Q: What does GFN1-xTB (tight binding) give for Ge₃Si [P-6m2] (+3% uniaxial strain along [0001])?
A: The volume is 24.1 Å³ per atom.

Task: estimate the DFT-PBE result for In₂AlN₃ [P6₃mc].
Answer: volume 14.2 Å³ per atom

Task: estimate the DFT (LDA) result for MgY2GeS6 [P-6m2].
Answer: volume 22.3 Å³ per atom

Task: estimate the revPBE+D3(BJ) result for Al₃P₂As [P3m1].
Answer: volume 20.8 Å³ per atom

In experiments on YGa2 (P6/mmm), the volume is 21.10 Å³/atom (diffraction).
Task: estimate the PW91 result for YGa₂ [P6/mmm].
Answer: volume 21.2 Å³ per atom

Q: What does PET-OMAD-S+D3(BJ) (machine-learned potential) give for ZrS2 [P42/nmc]?
A: The volume is 19.4 Å³ per atom.

Experiment gives unstrained NaBF4 (Cmcm) a volume of 12.11 Å³/atom (diffraction).
Q: What does DFT (LDA) give for ferruccite (NaBF₄) (+1% biaxial strain in the (001) plane)?
A: The volume is 10.7 Å³ per atom.

Q: What does PET-OMAD-S (machine-learned potential) give for NbSi₂C₂Sn [P3m1]?
A: The volume is 14.7 Å³ per atom.

When TaN (P6/mmm) is measured, the volume is 11.28 Å³/atom (diffraction).
Task: estimate the DFT-PBE result for delta-TaN [Fm-3m].
Answer: volume 10.8 Å³ per atom

Q: What does r2SCAN+rVV10 give for Ga₂PAs [P3m1]?
A: The volume is 21.3 Å³ per atom.

Task: estimate the DFT-PBE result for MoTaSi₂ [Pmm2] (at 2.5 GPa).
Answer: volume 14.9 Å³ per atom

Task: estimate the DFT-PBEsol result for Cu₂InGaS₄ [I-4].
Answer: volume 19.7 Å³ per atom

Q: What does DFT-PBEsol give for Zr4GaAlC2 [P-6m2]?
A: The volume is 16.8 Å³ per atom.

Task: estimate the DFT-PBEsol result for Pb3Ti2SiO9 [P4/mmm] (at 7.5 GPa).
Answer: volume 11.1 Å³ per atom

Task: estimate the DFT-PBEsol result for InNbO₂Te₂ [P2₁] (-1% uniaxial strain along [001]).
Answer: volume 20.4 Å³ per atom

Task: estimate the DFT-PBEsol result for BaSrHf₂O₆ [P4/mmm].
Answer: volume 14.0 Å³ per atom

Q: What does PET-MAD-S 1.6 (machine-learned potential) give for Ta₅NbN₃ [Cm] (+1% biaxial strain in the (001) plane)?
A: The volume is 13.5 Å³ per atom.

Q: What does rigid-ion Morse (force field) give for Ba2SnTiO6 [Amm2] (remark: doubtful)?
A: The volume is 13.4 Å³ per atom.

Q: What does DFT-PBEsol give for BaPbTi₂O₆ [I4mm] (+1.6% biaxial strain in the (001) plane)?
A: The volume is 12.8 Å³ per atom.

Task: estimate the DFT-PBEsol result for Ta₂S₅ [Cmmm].
Answer: volume 23.8 Å³ per atom

Task: estimate the PET-MAD-S 1.6 (machine-learned potential) result for Ga5Al3As8 [P3m1] (P3m1 order with 12% unlike pairs).
Answer: volume 22.9 Å³ per atom

Task: estimate the GFN1-xTB (tight binding) result for In6P3As2Sb [P3m1] (-1% biaxial strain in the (0001) plane).
Answer: volume 27.8 Å³ per atom

Task: estimate the PET-OMAD-S (machine-learned potential) result for Cd₄Ca₄As₃PCl₄ [P-6m2] (+0.5% biaxial strain in the (0001) plane).
Answer: volume 27.7 Å³ per atom

Q: What does DFT-PBE give for Pb₅SSeTe₃ [I4mm]?
A: The volume is 32.9 Å³ per atom.

Task: estimate the MACE-MPA-0 (machine-learned potential) result for Mo₂CrN₃ [P-3m1] (at 1.5 GPa).
Answer: volume 9.9 Å³ per atom

Q: What does PET-MAD-S 1.6 (machine-learned potential) give for BaAl₄ [I4/mmm] (+3% biaxial strain in the (001) plane)?
A: The volume is 24.5 Å³ per atom.

Q: What does DFT-PBE give for VCo2 [P-3m1]?
A: The volume is 11.5 Å³ per atom.

Task: estimate the DFT-r2SCAN result for W3NbO8 [P2/m].
Answer: volume 11.2 Å³ per atom

Task: estimate the DFT-PBE result for Sr₂TiRuO₆ [P4/mmm] (at 10 GPa).
Answer: volume 11.7 Å³ per atom

Task: estimate the DFT-PBE result for GeSi₅N₈ [Pm] (+3% uniaxial strain along [010]).
Answer: volume 11.1 Å³ per atom

Task: estimate the DFT-r2SCAN result for TiNbWC₃ [P3m1].
Answer: volume 10.6 Å³ per atom

Experimentally, unstrained AuBr (P42/ncm) has a volume of 28.02 Å³/atom (diffraction).
Task: estimate the PBE+D3(BJ) result for P-AuBr (-2.25% uniaxial strain along [100]).
Answer: volume 27.1 Å³ per atom